Al4PAs2Sb (Amm2) by PET-MAD-S 1.6+D3(BJ) (machine-learned potential) -> volume 23.5 Å³/atom
Au₃In₃N₂Sb₂ (No. 99), at 2 GPa by RPBE -> volume 21.5 Å³/atom
RbZnScN2 (P-4m2) by PBE -> volume 19.5 Å³/atom
PbHg₂ZnTe₄ (No. 25), +0.5% biaxial strain in the (001) plane by PBEsol -> volume 35.2 Å³/atom
wurtzite ZnS, +1% biaxial strain in the (0001) plane by SevenNet-0 (machine-learned potential) -> volume 20.5 Å³/atom; vs experiment: unstrained ZnS (P63mc): volume = 19.81 Å³/atom (diffraction)
GaBP₂ (No. 160), +0.8% biaxial strain in the (0001) plane by PET-OMat-S (machine-learned potential) -> volume 16.3 Å³/atom
W4S7Se (P3m1), at 1 GPa by GFN1-xTB (tight binding) -> volume 17.0 Å³/atom
AlB5N3P3 (Amm2), at 1.5 GPa by GFN1-xTB (tight binding) -> volume 12.3 Å³/atom
CdMn5Se6 (C2/m) by MACE-MPA-0 (machine-learned potential) (remark: not the ground state) -> volume 21.0 Å³/atom
Mg₅Zn₂O₇ (No. 12) by rigid-ion Morse (force field) -> volume 9.4 Å³/atom
CdHgS₂ (No. 123) by r2SCAN -> volume 20.8 Å³/atom
K₂LuCuI₆ (No. 225) by PET-OMat-S (machine-learned potential) -> volume 40.1 Å³/atom
AlB₃Sb₂P₂ (No. 25) by PBE+D3(BJ) -> volume 19.3 Å³/atom
RhIr₅Al₆ (No. 123) by LDA -> volume 13.1 Å³/atom
GaLuO₃ (No. 146) by r2SCAN -> volume 11.9 Å³/atom
Pb₃HfZr₂O₉ (No. 65) by SevenNet-l3i5 (machine-learned potential) -> volume 14.8 Å³/atom
Pb₄SnSe₅ (No. 139), -3% biaxial strain in the (001) plane by PET-OMat-S (machine-learned potential) -> volume 28.1 Å³/atom
MgZnO₂ (No. 187), -0.75% biaxial strain in the (10-10) plane by r2SCAN+D3(BJ) -> volume 11.0 Å³/atom
beta-GaS (P63/mmc), -0.8% biaxial strain in the (0001) plane by PBE+D3(BJ) -> volume 21.2 Å³/atom; vs experiment: unstrained GaS (P63/mmc): volume = 21.57 Å³/atom (diffraction)
MoSeTe (No. 11), +0.8% biaxial strain in the (001) plane by PBE+D3(BJ) -> volume 22.4 Å³/atom
TiO₂ (anatase), +0.5% uniaxial strain along [110] by PBE -> volume 11.7 Å³/atom; vs experiment: unstrained TiO2 (I41/amd): volume = 11.35 Å³/atom (298 K, diffraction)
beta-Fe₂PO₅ by SevenNet-l3i5 (machine-learned potential) -> volume 11.6 Å³/atom; vs experiment: volume = 11.13 Å³/atom (17 K, diffraction)
RuCoPtSi₆ (No. 44), +0.75% biaxial strain in the (100) plane by PBEsol -> volume 14.4 Å³/atom
Sn₂Ge₃SiN₈ (No. 12) by PBE -> volume 11.2 Å³/atom
cubic PbZrO3 (Pm-3m) by r2SCAN -> volume 14.4 Å³/atom; vs experiment: PbZrO3 (Pbam): volume = 14.25 Å³/atom (300 K, diffraction)
Li₃Cd (No. 225), -0.75% uniaxial strain along [111] by PBEsol -> volume 17.6 Å³/atom
Ba₂ScSbO₆ (No. 123), P4/mmm order with 67% unlike pairs by PBE -> volume 14.3 Å³/atom
HgS (No. 186), +1.5% biaxial strain in the (0001) plane by Stillinger-Weber (force field) -> volume 25.5 Å³/atom; vs experiment: unstrained HgS (F-43m): volume = 25.05 Å³/atom (diffraction)
PbSnSe2 (R-3m) by PBE -> volume 28.8 Å³/atom
Hf3ZrSe8 (P-42m) by SevenNet-0 (machine-learned potential) -> volume 23.6 Å³/atom
delafossite CuAlO2 (R-3m), -1.2% biaxial strain in the (0001) plane by rigid-ion Morse (force field) -> volume 9.6 Å³/atom; vs experiment: unstrained CuAlO2 (R-3m): volume = 10.04 Å³/atom (diffraction)
WMoS₂Se₂ (No. 187), -2% uniaxial strain along [1-100] by LDA -> volume 18.1 Å³/atom